- t-Te: PBE+D2 volume 32.3 Å³/atom; vs experiment: volume 33.94 Å³/atom (diffraction)